DFT results

Experimentally, TiPtSn (F-43m) has a = 6.16 Å (diffraction). Calculations on half-Heusler TiPtSn in F-43m with DFT (PBEsol) yield a length of lattice vector a of 6.155 Å.
When Cs2Ag2TiS4 (P42/mcm) is measured, the volume is 27.35 Å³/atom (153 K, diffraction). Calculations on Cs<sub>2</sub>Ag<sub>2</sub>TiS<sub>4</sub> in P4<sub>2</sub>/mcm, #132 with revPBE yield an average volume per atom of 30.8 A^3/atom.